Computed values

DD-RSH-CAM with spin-orbit coupling gives Mo16S31 (space group R3m) a calculated energy band gap of 1.04 eV.

r2SCAN gives NaB12 (space group I-42m) a shear modulus of 118 GPa and an elastic modulus of 296 GPa.

r2SCAN predicts that ScBeB4 (space group Cmmm) has a bulk resistivity at room temperature of 9.2 μΩ-cm.

HSE06 predicts that ZnSnO2 (space group Pbca) has a heat of formation of -1.37 eV/atom.

r2SCAN predicts that the half-Heusler titanium cobalt antimonide (210) surface (space group F-43m) (spin polarization neglected) has a surface energy per unit area of 2.13 J/m².

r2SCAN+rVV10 predicts that CsInTe2 (space group I-42d) has a net spin moment of 0.00 μB per atom.

Boltzmann equation in r2SCAN gives NaLiBa2B2S6 (space group P2_1/c) (temperature: 300) an orientation-averaged phonon thermal conductivity at 300 K from r²SCAN Boltzmann transport calculations of 0.75 W/(m K), a minimum over directions of the lattice thermal conductivity κl at 300 K from r2SCAN Boltzmann transport of 0.58 W/(m K), a lattice thermal conductivity anisotropy ratio κ_max/κ_min at 300 K (BTE, r2SCAN) of 1.48, an average frequency-normalised phonon broadening at 300 K at the r2SCAN level of 4.7 % and a wave-like tunneling fraction of the lattice thermal conductivity at 300 K calculated with r2SCAN of 29 %.

r2SCAN gives the (010) surface of Na2CN2 (space group C2/m) an IP of 4.58 eV.

PBEsol gives the MgSi9C9 (11-20) surface (space group P3m1) a surface energy per unit area of 3.01 J/m².

r2SCAN+rVV10 predicts that the Na2Sn2S3 (312) surface (space group I2_13) has a surface energy per unit area of 0.47 J/m².

vdW-DF3-opt2 predicts that HfTe4 (space group P2_1/m) has an average volume per atom of 32.4 Å³/atom.

r2SCAN+U predicts that nickel niobate (NiNb2O6) (space group Pbcn) has a ρ of 5.61 g/cm³ and a formation energy with respect to competing phases of -41 meV per atom.

r2SCAN+rVV10 predicts that Bi2SnTe4 (space group R-3m) has a heat of formation of -0.28 eV/atom. In experiments on Bi2SnTe4 (R-3m), the formation enthalpy is -170.5 kJ/mol (298 K, EMF).

r2SCAN+rVV10 gives the (11-20) surface of BiSbAsTe3SI (space group R3m) a surface energy per unit area of 0.41 J/m².

r2SCAN+rVV10 gives NaMg2Bi2 (space group C2/m) a spin polarization P of the electric current (P < 0 for minority spin) of 0.00 %, a root mean square Fermi velocity of 12.18 10⁵ m/s, a minimum plasma frequency over all directions of 0.49 eV, a ρλ figure of merit of 35.7 10⁻¹⁶ Ω m², a resistivity–mean free path product along the most favorable axis of 12.2 10⁻¹⁶ Ω m² and a plasma energy along the a direction of 0.86 eV.

a learned potential, on a structure that the potential relaxed and DFT didn't predicts that W3IrB6 (space group Pmc2_1) has a MLIP-relaxed volume (no DFT relaxation) of 9.99 Å³/atom, a MLIP formation energy (MLIP-relaxed structure, no DFT relaxation) of -0.209 eV/atom and a MLIP energy above competing phases (MLIP-relaxed structure, no DFT relaxation) of 117 meV per atom.

HSE06 gives LuB3O6 (space group P63/mmc) a calculated direct gap Eg^dir of 5.93 eV, a calculated band gap in the presence of spin-orbit coupling of 5.93 eV and a ρ of 3.32 g/cm³.

r2SCAN gives BaMg3GeN4 (space group Cm) (remark: without LO-TO splitting) an ω_max(Γ) of 739 cm^-1.

r2SCAN gives Sc2TiB5 (space group Cmcm) an average volume per atom of 10.2 Å³/atom.

r2SCAN gives a (100) slab of silicon phosphide (SiP) (space group C2/m) a vacuum work function of 4.24 eV.

r2SCAN+U predicts that Mg30NiCrO32 (space group P4/mmm) has a MFP above which phonons contribute half of κL at 300 K from the Boltzmann transport equation with r²SCAN+U of 436.4 nm, a four-phonon scattering fraction for heat-carrying modes at 300 K from the Boltzmann transport equation with r2SCAN+U of 3.2 % and an increase in κL for isotopically pure versus natural material at 300 K in r2SCAN+U of 3.1 %.

r2SCAN gives K8Ni3H12Br2 (space group Pm-3m) a net spin moment of 0.00 μB per atom.

r2SCAN gives Ti2Ni-type Zr2Ni a formation energy with respect to competing phases of 88 meV per atom and a N(EF) of 1.35 per eV per atom.

r2SCAN predicts that gallium(I) tetrachloroaluminate (GaAlCl4) (space group Pnna) has a K0 of 9 GPa.

r2SCAN predicts that AgCuGa2Se4 (space group I-4) has a κ_lat along the a axis at 300 K from the phonon Boltzmann equation in r2SCAN of 2.23 W/(m K), a κph(300 K) parallel to b from the Peierls–Boltzmann equation at the r²SCAN level of 2.23 W/(m K), a lattice contribution to the c-axis thermal conductivity at 300 K from Boltzmann transport theory at the r2SCAN level of 2.10 W/(m K), a cutoff MFP giving half of the total lattice thermal conductivity at 300 K by the BTE with the r2SCAN meta-GGA of 85.1 nm, an isotopically pure average lattice thermal conductivity at 300 K (r2SCAN, BTE) of 2.20 W/(m K) and a 4ph scattering rate Γ_4ph normalised by the total rate for heat-carrying modes at 300 K (BTE with r2SCAN force constants) of 19.5 %.

r2SCAN gives the rhombohedral BTO (12-32) surface a surface energy per unit area of 1.06 J/m².

DD-r2SCANH with spin-orbit coupling predicts that thallium(I) orthovanadate (Tl3VO4) (space group P6_3) has a calculated energy band gap of 3.76 eV.

r2SCAN gives Ba3InTa4O12 (space group Im-3m) a minimum plasma energy over polarizations of 4.27 eV, a ratio of the second-largest to the largest principal plasma energy of 1, a total solar absorptance of a smooth, flat surface of 46 %, a visible light transmittance of a film 10 nm thick of 96 %, a plasmonic figure of merit −ε′/ε″ at 633 nm of 0.00 and a spectral reflectance at 633 nm of 20 %.

r2SCAN, from the optical spectrum predicts that Na4Li8Sn3P (space group Pm-3m) has a plasma frequency ωp of the free electrons of 3.53 eV.

r2SCAN, harmonic predicts that Ti2Fe2Ir2ZnSi (space group R-3m) (element: Zn) has a square root of the one-axis MSD of zinc atoms at 298 K calculated with the r²SCAN functional of 0.063 Å.

Boltzmann equation in r2SCAN+rVV10 predicts that Cd2ZnSe3 (space group Imm2) has a coherence fraction κC/(κP + κC) at 300 K from r2SCAN BTE calculations of 1.94 %, a lattice thermal conductivity anisotropy ratio κ_max/κ_min at 300 K (BTE, r2SCAN) of 1.17, a minimum over directions of the lattice thermal conductivity κl at 300 K from r2SCAN Boltzmann transport of 4.71 W/(m K), a mean relative phonon linewidth at 300 K (BTE, r2SCAN) of 2.32 % and an orientation-averaged phonon thermal conductivity at 300 K from r²SCAN Boltzmann transport calculations of 5.08 W/(m K). As measured, Cd2ZnSe3 (alloy, P63mc) has a thermal conductivity of 2.449 W/(m K) (295 K, photopyroelectric diffusivity and effusivity).

r2SCAN+rVV10 predicts that the Nb2MoSb2AsTe4 (100) surface (space group I-42m) (remark: may be polar) has a surface energy per unit area of 1.17 J/m².